DFT results

Task: estimate the r2SCAN meta-GGA result for hexagonal Hf4C2AsSe (P-6m2, No. 187) ((0001)-plane biaxial strain: -1.5%).
Answer: unit-cell edge length a 3.376 Å, lattice parameter c 12.52 Å, D_calc 11.99 g/cm³, avg. NN distance rNN 2.402 Å, smallest first-neighbour distance of selenium 2.750 Å and longest center-to-vertex distance in the Se coordination polyhedron 2.750 Å

Task: estimate the HSE06 hybrid DFT result for cubic perovskite NiTlF3.
Answer: unit-cell edge length a 4.117 Å, D_calc 7.615 g/cm³ and avg. NN distance rNN 2.229 Å
Experiment gives it a = 4.1 Å (cubic perovskite, after heat treatment under high pressure).

Task: estimate the r2SCAN meta-GGA result for tetragonal IrAlO4 (iridium aluminum oxide) (I41md, No. 109) ([110] axis strained uniaxially by -2%).
Answer: unit-cell edge length a 6.248 Å, lattice parameter c 5.994 Å, D_calc 8.043 g/cm³, avg. NN distance rNN 1.887 Å, smallest first-neighbour distance of iridium 1.916 Å and longest center-to-vertex distance in the Ir coordination polyhedron 1.977 Å

Task: estimate the DFT (PBEsol) result for orthorhombic InAl2As3 (indium aluminum arsenide) (Imm2, No. 44) ([001] axis strained uniaxially by -1%).
Answer: unit-cell edge length a 4.122 Å, cell length b 12.36 Å, lattice parameter c 5.754 Å, D_calc 4.458 g/cm³, avg. NN distance rNN 2.479 Å and smallest first-neighbour distance of arsenic 2.451 Å

Q: What does DFT (PBEsol) give for tetragonal intermetallic CoAg2Cu2 (I4/mmm, No. 139) ((001)-plane biaxial strain: -1%)?
A: The unit-cell edge length a is 2.698 Å, the lattice parameter c is 18.23 Å, the D_calc is 10.06 g/cm³, the avg. NN distance rNN is 2.555 Å, the smallest first-neighbour distance of copper is 2.460 Å and the longest center-to-vertex distance in the Cu coordination polyhedron is 3.107 Å.

Task: estimate the r2SCAN meta-GGA result for MnP-type MoAs (Pnma, No. 62) ((001)-plane biaxial strain: -1%).
Answer: unit-cell edge length a 5.978 Å, cell length b 3.346 Å, lattice parameter c 6.429 Å, D_calc 8.825 g/cm³, avg. NN distance rNN 2.531 Å and smallest first-neighbour distance of molybdenum 2.531 Å

Task: estimate the r2SCAN meta-GGA result for monoclinic CuGe2As3 (Cc, No. 9) (P = 1 GPa).
Answer: unit-cell edge length a 6.815 Å, cell length b 11.84 Å, lattice parameter c 6.832 Å, D_calc 5.534 g/cm³, avg. NN distance rNN 2.362 Å and smallest first-neighbour distance of copper 2.329 Å

Q: What does r2SCAN meta-GGA give for TiIrCu4 (F-43m)?
A: The unit-cell edge length a is 6.684 Å, the D_calc is 11.00 g/cm³, the avg. NN distance rNN is 2.497 Å, the smallest first-neighbour distance of copper is 2.360 Å and the longest center-to-vertex distance in the Cu coordination polyhedron is 2.366 Å.

Q: What does r2SCAN meta-GGA give for C54 TiGe2 (Fddd) (+1.5% uniaxial strain along [010])?
A: The unit-cell edge length a is 5.041 Å, the cell length b is 8.752 Å, the lattice parameter c is 8.720 Å, the D_calc is 6.668 g/cm³, the avg. NN distance rNN is 2.616 Å and the smallest first-neighbour distance of germanium is 2.616 Å.
Measurements on TiGe2 (Fddd) find a = 8.611, b = 5.031, c = 8.789 Å (powder XRD, on the paper's own axes). Measurements on unstrained TiGe2 (TiSi2 type, Fddd) find a density of 6.69 g/cm³ (X-ray).

Q: What does HSE06 hybrid DFT give for orthorhombic K2CdGe (potassium cadmium germanide) (Cmcm, No. 63) (P = 1 GPa)?
A: The unit-cell edge length a is 10.40 Å, the cell length b is 8.074 Å, the lattice parameter c is 6.233 Å, the D_calc is 3.340 g/cm³, the avg. NN distance rNN is 3.074 Å and the smallest first-neighbour distance of potassium is 3.542 Å.

Q: What does HSE06 hybrid DFT give for tetragonal YbH4N2 (I41/amd, No. 141)?
A: The unit-cell edge length a is 5.049 Å, the lattice parameter c is 10.46 Å, the D_calc is 5.113 g/cm³ and the avg. NN distance rNN is 1.222 Å.
Measurements on YbH4N2 (I41/amd) find a = 5.196, c = 10.413 Å (293 K, diffraction).

Q: What does r2SCAN meta-GGA give for rhombohedral MoTiSi6C8 (R3m, No. 160) (P = 10 GPa)?
A: The unit-cell edge length a is 3.065 Å, the lattice parameter c is 62.14 Å, the D_calc is 4.025 g/cm³, the avg. NN distance rNN is 1.879 Å, the smallest first-neighbour distance of titanium is 1.955 Å and the longest center-to-vertex distance in the Ti coordination polyhedron is 2.072 Å.

Task: estimate the HSE06 hybrid DFT result for orthorhombic tridymite (SiO2) (C2221).
Answer: unit-cell edge length a 5.041 Å, cell length b 8.886 Å, lattice parameter c 8.346 Å, D_calc 2.135 g/cm³, avg. NN distance rNN 1.605 Å and smallest first-neighbour distance of oxygen 1.601 Å
As measured, it has a = 5.034, b = 8.755, c = 8.212 Å (diffraction, on the paper's own axes) and a density of 2.26 g/cm³ (α-tridymite, natural mineral).

Task: estimate the r2SCAN meta-GGA result for tetragonal Ba2LuWO6 (barium lutetium tungsten oxide) (P4/mmm, No. 123).
Answer: unit-cell edge length a 4.210 Å, lattice parameter c 8.276 Å, D_calc 8.258 g/cm³, avg. NN distance rNN 2.194 Å, smallest first-neighbour distance of barium 2.896 Å and longest center-to-vertex distance in the Ba coordination polyhedron 3.008 Å

Q: What does r2SCAN meta-GGA give for monoclinic Sc6BC (P2/m, No. 10) ((001)-plane biaxial strain: -0.8%)?
A: The unit-cell edge length a is 6.024 Å, the cell length b is 3.227 Å, the lattice parameter c is 8.487 Å, the D_calc is 2.979 g/cm³, the avg. NN distance rNN is 2.522 Å and the smallest first-neighbour distance of boron is 2.383 Å.

Q: What does r2SCAN meta-GGA give for rhombohedral AgCuCl6 (silver copper chloride) (R-3, No. 148) (P = 3 GPa)?
A: The unit-cell edge length a is 5.892 Å, the lattice parameter c is 16.28 Å, the D_calc is 3.909 g/cm³, the avg. NN distance rNN is 2.324 Å, the smallest first-neighbour distance of chlorine is 2.307 Å and the longest center-to-vertex distance in the Cl coordination polyhedron is 2.445 Å.

Task: estimate the HSE06 hybrid DFT result for triclinic Li2HPS4 (P1, No. 1).
Answer: unit-cell edge length a 5.385 Å, cell length b 5.493 Å, lattice parameter c 6.355 Å, D_calc 1.891 g/cm³ and avg. NN distance rNN 1.947 Å

Task: estimate the r2SCAN meta-GGA result for CdAsP (C2) (at 1 GPa).
Answer: unit-cell edge length a 7.379 Å, cell length b 5.649 Å, lattice parameter c 6.351 Å, D_calc 5.737 g/cm³, avg. NN distance rNN 2.490 Å and smallest first-neighbour distance of cadmium 2.838 Å

Q: What does DFT (PBEsol) give for trigonal intermetallic V2Ru (P-3m1, No. 164)?
A: The unit-cell edge length a is 4.115 Å, the lattice parameter c is 2.660 Å, the D_calc is 8.643 g/cm³ and the avg. NN distance rNN is 2.531 Å.

Q: What does r2SCAN meta-GGA give for monoclinic SnCd2Ag4GeS8 (Pm, No. 6)?
A: The unit-cell edge length a is 6.714 Å, the cell length b is 7.921 Å, the lattice parameter c is 7.149 Å, the D_calc is 4.822 g/cm³, the avg. NN distance rNN is 2.399 Å and the β angle of the conventional unit cell is 90.29 degrees.

Task: estimate the DFT (PBEsol) result for orthorhombic Y2FeC (yttrium iron carbide) (Immm, No. 71) ((001)-plane biaxial strain: -0.5%).
Answer: unit-cell edge length a 3.481 Å, cell length b 3.614 Å, lattice parameter c 12.71 Å, D_calc 5.103 g/cm³, avg. NN distance rNN 2.104 Å and smallest first-neighbour distance of iron 1.807 Å

Task: estimate the r2SCAN meta-GGA result for orthorhombic Mo3PtB4 (molybdenum platinum boride) (Pmmm, No. 47) ([100] axis strained uniaxially by +0.5%).
Answer: unit-cell edge length a 3.084 Å, cell length b 3.189 Å, lattice parameter c 8.487 Å, D_calc 10.47 g/cm³, avg. NN distance rNN 2.070 Å and smallest first-neighbour distance of platinum 2.364 Å

Q: What does HSE06 hybrid DFT give for tetragonal BaLa2Nb2O9 (barium lanthanum niobium oxide) (I4/mmm, No. 139)?
A: The unit-cell edge length a is 3.970 Å, the lattice parameter c is 25.10 Å, the D_calc is 6.253 g/cm³ and the avg. NN distance rNN is 2.116 Å.

Q: What does r2SCAN meta-GGA give for Ag5Zn2 (P-1)?
A: The unit-cell edge length a is 4.868 Å, the cell length b is 4.953 Å, the lattice parameter c is 5.012 Å, the D_calc is 9.694 g/cm³ and the avg. NN distance rNN is 2.756 Å.